Simulation summary

MACE-MPA-0 (machine-learned potential) run on Ni4Pt3Fe5 [Pm] finished: formation energy per atom = -0.13 eV/atom
LDA run on Ti2SnBaO6 [P4/mmm] (remark: doubtful: it includes the strain energy of another functional's geometry) finished: formation energy per atom = -2.99 eV/atom
PBEsol run on BiPt2Y2Sb [R3m] finished: formation energy per atom = -1.14 eV/atom
PET-OMat-S (machine-learned potential) run on W2NbHfSi4 [Pmm2] finished: formation energy per atom = -0.21 eV/atom
rVV10 run on GaAsP2Se6 [R3] finished: formation energy per atom = -0.09 eV/atom
revPBE+D3 run on SnSiO4 [P21] (remark: doubtful: it includes the strain energy of another functional's geometry) finished: formation energy per atom = -1.93 eV/atom
PBEsol run on ZB InP finished: formation energy per atom = -0.21 eV/atom; vs measured: formation enthalpy = -75 kJ/mol (298 K, thermochemical tables)
LDA run on SnAgNi2 [Fm-3m] (remark: doubtful: it includes the strain energy of another functional's geometry) finished: formation energy per atom = -0.05 eV/atom
r²SCAN+D3(BJ) run on GaInSe2 [R3m] (remark: doubtful: it includes the strain energy of another functional's geometry) finished: formation energy per atom = -0.65 eV/atom
MACE-MPA-0 (machine-learned potential) run on MnMgSeTe [Pm] finished: formation energy per atom = -0.62 eV/atom
PBEsol run on Hg3MgO4 [Pm] finished: formation energy per atom = -0.83 eV/atom
WC run on Cu4TlS3 [P4/mmm] (remark: doubtful: it includes the strain energy of another functional's geometry) finished: formation energy per atom = -0.23 eV/atom
PBEsol run on Li2Na2SSe [R3m] finished: formation energy per atom = -1.11 eV/atom
SevenNet-l3i5 (machine-learned potential) run on PtNi2Co [P2/m] finished: formation energy per atom = 0.00 eV/atom
PBE run on PbTiLa [P63/mmc] finished: formation energy per atom = -0.14 eV/atom
WC run on In2PdCuAg4 [Pmm2] (remark: doubtful: it includes the strain energy of another functional's geometry) finished: formation energy per atom = -0.10 eV/atom
SevenNet-l3i5 (machine-learned potential) run on LaCaNa3Se4 [P-43m] finished: formation energy per atom = -1.34 eV/atom
SCAN run on TaP [P-6m2] finished: formation energy per atom = -0.93 eV/atom
r²SCAN run on Sn2HfPb3O9 [Cmmm] finished: formation energy per atom = -2.01 eV/atom
r²SCAN run on Cu2Br3 [R-3c] (remark: doubtful: it includes the strain energy of another functional's geometry) finished: formation energy per atom = -0.46 eV/atom
PBEsol run on CrAuS2 [R-3m] (remark: not the ground state) finished: formation energy per atom = -0.19 eV/atom
PBE run on Mn2Sr3P4 [C2/c] finished: formation energy per atom = -0.82 eV/atom
PBEsol run on Ga3AlPBi3 [Cm] (remark: doubtful: it includes the strain energy of another functional's geometry) finished: formation energy per atom = -0.01 eV/atom
MACE-MPA-0 (machine-learned potential) run on KInOSe [Pmm2] finished: formation energy per atom = -1.14 eV/atom